DFT results

[DFT-PBEsol] CoNi3Si4 [Pm], +3% biaxial strain in the (100) plane: a = 5.003 Å, b-axis lattice constant = 3.337 Å, cell parameter along the c axis = 5.794 Å, volumetric mass density = 5.963 g cm⁻³, avg. NN distance rNN = 2.272 Å, minimum distance from Ni to its nearest neighbors = 2.263 Å
[PBE+D3(BJ)] SnO [Cmc21, no. 36], at 1 GPa: a = 4.591 Å, b-axis lattice constant = 5.047 Å, cell parameter along the c axis = 11.69 Å, volumetric mass density = 6.607 g cm⁻³, avg. NN distance rNN = 2.165 Å, minimum distance from Sn to its nearest neighbors = 2.165 Å; vs observed: SnO (Cmc21): a = 5, b = 5.72, c = 11.12 Å (diffraction, on the paper's own axes); SnO (tetragonal, P4/nmm) at ambient pressure: density = 6.446 g/cm³
[DFT-PBEsol] Ge5Sn [I-4m2, no. 119], +1.5% uniaxial strain along [001]: a = 4.102 Å, cell parameter along the c axis = 17.79 Å, volumetric mass density = 5.348 g cm⁻³, avg. NN distance rNN = 2.510 Å, minimum distance from Sn to its nearest neighbors = 2.613 Å, largest Sn–ligand distance in the first coordination shell = 2.613 Å
[DFT-PBE] Co3NiSi8 [C2/m, no. 12], +1% uniaxial strain along [100]: a = 12.73 Å, b-axis lattice constant = 3.790 Å, cell parameter along the c axis = 6.547 Å, volumetric mass density = 4.917 g cm⁻³, avg. NN distance rNN = 2.318 Å, minimum distance from Si to its nearest neighbors = 2.309 Å